First-principles data

Compound  Case  Method  Result  experiment
paolovite (SnPd2)  (100)-oriented surface  the study of adsorption in HSE06 (starting from r2SCAN's structures)  adsorption energy of H by HSE06 0.00 eV; adsorption energy of CO by HSE06 -1.134 eV; adsorption energy of H less that of CO by HSE06 1.14 eV  -
monoclinic Y2O3  -  r2SCAN+rVV10  density 5.50 g/cm³; energy above competing phases 22 meV/atom; cohesive energy 7.35 eV/atom  density = 5.41 g/cm³ (monoclinic, theoretical (X-ray) density); Y2O3 (Ia-3): cohesive energy = 7.21 eV per atom (with the zero-point motion left in, extrapolated to 0 K, from enthalpies of formation and atomisation)